Calculated properties

zinc-blende BP (F-43m); PBEsol+D3(BJ); calculated band gap 1.11 eV; vs experiment: band gap 2.1 eV
zinc-blende BAs, +2% biaxial strain in the (001) plane; LDA (VWN); calculated band gap 0.72 eV; vs experiment: unstrained BAs (cubic (zinc blende), F-43m): band gap 1.82 eV (single crystal, 300 K, UV-visible absorption)
1T-SnS₂, -1.6% biaxial strain in the (0001) plane; HSE06@PBE; calculated band gap 2.13 eV; vs experiment: unstrained SnS2 (hexagonal, P-3m1): band gap 2.3 eV
Si₃C₅ (P-43m); HSE06@PBE; calculated band gap 2.28 eV
cassiterite (SnO₂), -2.4% biaxial strain in the (001) plane, other dimensions held; PBEsol; calculated band gap 1.32 eV; vs experiment: SnO2 (P42/mnm): band gap 3.6 eV (n-type)
NaInSe₂ (R-3m); HSE06@PBE; calculated band gap 1.80 eV
SrCd (Pm-3m), +3.38% shear strain between [001] and [110]; LDA; calculated band gap 0.00 eV
Al₂PAs (P-4m2), +1% biaxial strain in the (001) plane; PBE+D3(BJ); calculated band gap 1.25 eV
SrMg₂N₂ (P-3m1), on the lattice of CaMg2N2; HSE06; calculated band gap 3.07 eV
cubic ZnS, -2.4% uniaxial strain along [111]; HSE06; calculated band gap 3.40 eV; vs experiment: unstrained ZnS (sphalerite, F-43m): band gap 3.6 eV
carobbiite (KF); GW (G0W0@LDA); calculated band gap 10.21 eV; vs experiment: band gap 11.0 eV (NaCl structure, approximate value)
AlAs, +0.8% biaxial strain in the (111) plane; GW (G0W0@PBE); calculated band gap 1.96 eV; vs experiment: unstrained AlAs (F-43m): band gap 2.17 eV (298 K)
rhombohedral GeTe; HSE06@PBE; calculated band gap 0.63 eV; vs experiment: optical gap 0.8 eV (crystalline, approximate absorption edge, probably Burstein-shifted above the true gap)
SrCd₂P₂ (P-3m1); HSE06@PBE; calculated band gap 1.57 eV; vs experiment: band gap 1.29 eV (a direct gap, at 298 K, by photoluminescence, on a powder)
SrGaSiH (P3m1), -1% biaxial strain in the (0001) plane; PBE0@PBE; calculated band gap 1.48 eV
B₃N₂P (I-4m2); HSE06@PBE; calculated band gap 2.19 eV